First-principles data

Q: What does r²SCAN give for RbLu2AsS2 (P-3m1)?
A: The calculated band gap is 0.9 eV.

Q: What does r²SCAN give for Tl2BaF8 (C2/m)?
A: The calculated band gap is 2.9 eV.

Q: What does HSE give for AuCl (Cmme)?
A: The calculated band gap is 2.8 eV.

Q: What does DD-r2SCANH with spin-orbit coupling give for K2LaClF4 (P4/mmm)?
A: The calculated band gap is 9.2 eV.

Q: What does r2SCAN+rVV10 give for NbOF3 (I-4)?
A: The calculated band gap is 4.5 eV.

Q: What does HSE give for SrHgO2 (P63/mmc)?
A: The calculated band gap is 4.0 eV.

Q: What does GGA-PBE give for ErPdPt2 (P4/mmm) (remark: 4f levels left out)?
A: The calculated band gap is 0.0 eV.

When ZnAl2S4 (Fd-3m) is measured, the band gap is 3.5 eV (single crystal, 300 K, optical absorption edge).
Q: What does HSE06 with spin-orbit coupling give for ZnAl2S4 (Fd-3m)?
A: The calculated band gap is 3.4 eV.

Q: What does HSE give for RbGd3O4F2 (P21/m)?
A: The calculated band gap is 4.9 eV.

In experiments on BaBrF (P4/nmm), the optical gap is 7.6 eV (excitation spectrum threshold).
Q: What does GGA-PBE give for matlockite-type BaBrF (P4/nmm)?
A: The calculated band gap is 4.9 eV.

Task: estimate the r2SCAN+rVV10 result for Cd8Mn5I26 (P-1).
Answer: calculated band gap 2.2 eV

As measured, Ag2WO4 (Fd-3m) has a band gap of 3.21 eV (powder, diffuse reflectance).
Q: What does HSE give for cubic Ag2WO4?
A: The calculated band gap is 3.3 eV.

Q: What does GGA-PBE give for TlCuTe (P4/nmm)?
A: The calculated band gap is 0.2 eV.

Task: estimate the r2SCANh result for CuZn2AlSe4 (I-42m).
Answer: calculated band gap 2.2 eV

Q: What does r2SCAN+rVV10 give for Ta2NbS6 (P3m1)?
A: The calculated band gap is 0.0 eV.

Task: estimate the HSE result for RbCu3Br4 (P2).
Answer: calculated band gap 3.2 eV